B3PW91 gives In2AsP (space group P3m1) (+2% biaxial strain in the (0001) plane) a computed Eg of 0.89 eV. MEAM (force field) predicts that Ni2Pd (space group Immm, no. 71) has a lowest optical phonon frequency at Γ (imaginary shown as negative) of 158.1 cm⁻¹. r²SCAN gives CGeSn2 (space group P-4m2, no. 115) a bulk elastic modulus of 80 GPa. GGA-PBEsol predicts that Ag4As2Na (space group R-3m, no. 166) has a cell volume per atom of 19.5 Å³ per atom. GGA-PBE gives PdAuSn8 (space group C222) a DOS within ~0.2 eV of EF of 0.422 states/eV per atom. GGA-PBEsol gives Br2Pb (space group P4_2/mnm, no. 136) (-0.5% (001) biaxial strain) a cell volume per atom of 37.3 Å³ per atom. Experiment gives unstrained Br2Pb (Pnma) a volume of 30.34 Å³/atom (diffraction). GGA-PBEsol predicts that AlH4Na (space group P4_2/nmc, no. 137) has a hole eff. mass (directional harmonic avg.) of 0.994 m0. GGA-PBE predicts that AlN2Y (space group P3m1, no. 156) has a cell volume per atom of 14.4 Å³ per atom. r²SCAN gives defect chalcopyrite CdGa2Se4 a mean electronic dielectric constant ε∞ of 6.635 and a zero-frequency electronic refractive index (directional average) of 2.576. Measurements on CdGa2Se4 (I-4) find an electronic permittivity of 6.2 (along c). r²SCAN predicts that HfTi3Si4 (space group Pmmm) (at 7.5 GPa) has a DOS within ~0.2 eV of EF of 0.454 states/eV per atom. PET-OMat-S (machine-learned potential) predicts that Ga4Na9 (space group Cmcm, no. 63) has a cell volume per atom of 26.9 Å³ per atom. r²SCAN gives HgPb4Pd (space group I422, no. 97) (uniaxially strained by +1% along [001]) a DOS within ~0.2 eV of EF of 0.394 states/eV per atom, an E(ε) − E(0) of 0.232 meV atom⁻¹ and a uniaxial tensile stress (negative in compression) of 0.373 GPa.